{"compound": "monoclinic ordered Sr2.5Ca0.5Ag2Zn", "space_group": "#12", "method": "DFT-PBEsol", "enthalpy of formation [eV/atom]": -0.19}
{"compound": "BaMg2AgAu", "space_group": "I4mm", "method": "DFT-HSE06", "calculated bandgap energy [eV]": 0.00}
{"compound": "rhombohedral La2AsBi", "space_group": "#166", "method": "DFT-PBEsol", "enthalpy of formation [eV/atom]": -1.28}
{"compound": "tetragonal LaCdZnAl2", "space_group": "#119", "method": "DFT-PBEsol", "remark": "without LO-TO splitting", "highest optical phonon frequency at Γ [cm-1]": 376}
{"compound": "rhombohedral HfZrSnS6", "space_group": "#146", "method": "HSE06+D3(BJ)", "calculated E_g^dir [eV]": 1.862, "directionally averaged hole effective mass (harmonic mean) [m₀]": 0.616}
{"compound": "monoclinic gallium arsenide", "space_group": "#12", "method": "DFT-HSE06", "calculated bandgap energy [eV]": 0.81, "expt.": "GaAs (cubic, F-43m): band gap = 1.4 eV (298 K)"}
{"compound": "tetragonal PtZnGe4N4", "space_group": "#132", "method": "HISS", "calculated bandgap energy [eV]": 2.95}
{"compound": "LaLuZrGa2", "space_group": "I-4m2", "system": "at 8 GPa", "method": "DFT-PBEsol", "cell volume per atom [Å^3/atom]": 21.8}
{"compound": "orthorhombic W2Cr3Mo", "space_group": "#38", "method": "DFT-r2SCAN", "enthalpy of formation [eV/atom]": 0.21}
{"compound": "triclinic zinc orthovanadate", "space_group": "#2", "system": "at 15 gigapascals", "method": "DFT-PBEsol", "cell volume per atom [Å^3/atom]": 10.0}
{"compound": "tetragonal AgCuZnSiTe4", "space_group": "#82", "method": "PET-OMAD-S (machine-learned potential)", "Hill-averaged shear modulus G_H [GPa]": 19.75, "Young's modulus E in the Hill approximation [GPa]": 52.56, "elastic modulus C11 [GPa]": 68.78, "elastic modulus C12 [GPa]": 42.59, "elastic modulus C13 [GPa]": 43.39, "elastic modulus C33 [GPa]": 69.22}
{"compound": "hexagonal copper(II) sulfide", "space_group": "#186", "system": "biaxially strained by -2.4% in the (0001) plane", "method": "DFT-PBEsol", "cell volume per atom [Å^3/atom]": 16.5, "expt.": "unstrained CuS (P63/mmc): volume = 16.96 Å³/atom (295 K, diffraction)"}